{"formula": "Hf3TaC", "sg": "Pm-3m, No. 221", "xc": "MACE-MPA-0 (machine-learned potential)", "remark": "without LO-TO splitting", "highest optical phonon frequency at Γ [1/cm]": 447}
{"formula": "La4Te3SeS3", "sg": "C2", "xc": "DFT (r2SCAN)", "CBM effective mass [m_e]": 0.57}
{"formula": "HfZr3C", "sg": "Pm-3m, No. 221", "xc": "DFT (r2SCAN)", "remark": "without LO-TO splitting", "highest optical phonon frequency at Γ [1/cm]": 492}
{"formula": "Ca6AlPbO2", "sg": "Fm-3m, No. 225", "xc": "DFT (LDA)", "E_form [eV atom⁻¹]": -1.65}
{"formula": "AlB3P2As2", "sg": "Cmm2, No. 35", "xc": "DFT (r2SCAN)", "lowest optical phonon frequency at Γ (imaginary shown as negative) [1/cm]": 158.0}
{"formula": "YNbSe4", "sg": "I4_1/a, No. 88", "xc": "DFT-PBEsol", "volume [Å³/atom]": 25.4}
{"formula": "Ta3W2Mo", "sg": "Cmmm, No. 65", "xc": "hybrid DFT (HSE06)", "density of states N(E) averaged over approximately EF ± 0.4 eV [states/eV per atom]": 0.553, "arithmetic mean of the Voigt and Reuss shear moduli [GPa]": 73.53, "Hill Young's modulus EH [GPa]": 201.3, "highest phonon frequency at q = 0 for the cell used in the calculation [1/cm]": 237.9, "ΔH_mix relative to W5Mo (Cmmm) and Ta5Mo (Cmmm) [meV atom⁻¹]": -123.9, "Poisson's ratio (Hill)": 0.369}
{"formula": "Sc2NS", "sg": "P63/mmc", "xc": "DFT-PBEsol", "remark": "without LO-TO splitting", "highest optical phonon frequency at Γ [1/cm]": 458}
{"formula": "zinc-blende SrO", "xc": "rigid-ion Morse (force field)", "volume [Å³/atom]": 23.2, "observed": "SrO (Fm-3m): volume = 17.01 Å³/atom (diffraction)"}
{"formula": "La2Y2TeSe3At4", "sg": "Cm, No. 8", "xc": "rVV10", "compression modulus [GPa]": 25}
{"formula": "Li3BrICl", "sg": "Cc", "xc": "r2SCAN+D3(BJ)", "remark": "doubtful", "directional harmonic mean hole mass ⟨1/mh*⟩⁻¹ [m_e]": 1.906}
{"formula": "BaSrSn2S4", "sg": "P2/m, No. 10", "xc": "DFT-PBEsol", "calculated band gap [eV]": 1.03}
{"formula": "L12 HfPt3", "sg": "Pm-3m, No. 221", "xc": "DFT (r2SCAN)", "unit-cell parameter a [angstrom]": 4.007, "volumetric mass density [g cm⁻³]": 19.71, "mean nearest-neighbour distance [angstrom]": 2.833}
{"formula": "kesterite Cu2CdGeSe4", "xc": "DFT-PBEsol", "volume [Å³/atom]": 22.7}
{"formula": "SrIrGe2", "sg": "R-3m, No. 166", "xc": "HSE12s", "volume [Å³/atom]": 21.1}
{"formula": "La3CuGa2", "sg": "P4/mmm", "xc": "DFT (r2SCAN)", "calculated band gap [eV]": 0.00}